Computed values

compound, space group, case, theory, remark, result, experiment
monoclinic ZrGe₃O₈, "C2/m, no. 12", -, PBEsol, -, hole mass (harmonic mean over directions) 1.522 m_e, -
rhombohedral Mg₇CuO₈, "R3̄m, no. 166", -, mBEEF, -, calculated band gap 0.00 eV, -
monoclinic C₃H₈ClNO₄, "P2₁/c, no. 14", at 3 GPa, SCAN+rVV10, -, volume 7.7 Å³/atom, "C3H8ClNO4 (P21/c) at ambient pressure: volume = 9.71 Å³/atom (293 K, diffraction)"
tetragonal CaCo₂Sn₂, "I4/mmm, no. 139", -, PBEsol, -, volume 19.3 Å³/atom, -
tetragonal VTa₂Si₂, "P4/mbm, no. 127", -, MACE-MPA-0 (machine-learned potential), -, volume 14.6 Å³/atom, -
orthorhombic Nb₂WCo₄Cu, "Pmmm, no. 47", -, PET-OMat-S (machine-learned potential), -, formation energy 0.02 eV/atom, -
monoclinic InGa₅P₂As₄, "Pm, no. 6", +2.4% biaxial strain in the (001) plane, r2SCAN, -, electron effective mass 0.05 m_e, -
orthorhombic Co₂NiAgAl₄, "Pmm2, no. 25", on the lattice of Co2NiCuAl4, PBEsol, -, mean distance to the nearest neighbour 2.421 Å; mean distance from the Ag site to its 14 nearest neighbours 2.691 Å, -
Ga4Se3S, Cm, Cm order with 44% unlike pairs, LDA, doubtful: it includes the strain energy of another functional's geometry, formation energy -0.61 eV/atom, -
trigonal Ni₃In₂, "P3̄m1, no. 164", -, MACE-MPA-0 (machine-learned potential), -, shear modulus (Hill average) 23.58 GPa; Young's modulus (Hill average) 65.72 GPa; elastic constant C11 136.8 GPa; elastic constant C12 100.0 GPa; elastic constant C13 73.04 GPa; elastic constant C33 159.2 GPa, -
tetragonal Ba₃Sc₂Cr₂As₂O₅, "I4/mmm, no. 139", -3% biaxial strain in the (100) plane, r2SCAN, -, volume 17.4 Å³/atom, -
KH2PO3S, Cm, -, MS2, doubtful: it includes the strain energy of another functional's geometry, formation energy -1.49 eV/atom, -
WMoIrCu, Pmm2, +1% uniaxial strain along [010], PET-OMat-S (machine-learned potential), -, volume 14.6 Å³/atom, -
rhombohedral C₃H₁₂TlN, "R3m, no. 160", at 3 GPa, PBEsol+D3(BJ)+SOC, doubtful, electron effective mass 2.44 m_e, -
rhombohedral SbNi₂GaO₆, "R3, no. 146", -, PBEsol, without LO-TO splitting, highest zone-center phonon 632 cm-1, -
tetragonal SrRh₄P₃, "P4/mmm, no. 123", -, rSCAN, doubtful: it includes the strain energy of another functional's geometry, formation energy -0.96 eV/atom, -